DFT results

Formula & Symmetry & Case & Theory & Remark & Top optical phonon [cm⁻¹] & expt. \\
\hline
WTiO4 & I-4m2 & +2% biaxial strain in the (001) plane, other dimensions held & PET-MAD-S 1.6 (machine-learned potential) & without LO-TO splitting & 574 & - \\
PbZnSSe & P3m1 & - & PET-MAD-S 1.6 (machine-learned potential) & without LO-TO splitting & 293 & - \\
InGaAl2N4 & P-42m & -0.5% biaxial strain in the (001) plane & GGA-PBEsol & without LO-TO splitting & 671 & - \\
SrAl4 & I4/mmm & +1.5% uniaxial strain along [001] & GGA-PBE & without LO-TO splitting & 350 & - \\
BiAlSb2 & P-4m2 & - & GGA-PBEsol & without LO-TO splitting & 281 & - \\
Sr$_2$HfZrO$_6$ & I4/m & - & GGA-PBE & without LO-TO splitting & 794 & - \\
CsCl-type AlRu & - & - & SevenNet-0 (machine-learned potential) & without LO-TO splitting & 196 & - \\
α-silicon nitride & P31c & - & r²SCAN+D3(BJ)-ATM & without LO-TO splitting & 1044 & highest zone-centre phonon 1034 cm⁻¹ (powder, Raman spectroscopy at room temperature) \\
ScCl$_3$ (scandium chloride) & R-3 & (0001) in-plane biaxial strain of +4.5% & PBE+D3(BJ) & without LO-TO splitting & 325 & - \\
WMoSe$_4$ & P-6m2 & (0001) in-plane biaxial strain of -2% & rev-vdW-DF2 & without LO-TO splitting & 348 & - \\
TeMoO$_6$ & P4mm & - & r²SCAN & without LO-TO splitting & 989 & - \\
perovskite lanthanum scandate & - & +4.5% strain along [100], no Poisson relaxation & GGA-PBEsol & without LO-TO splitting & 614 & - \\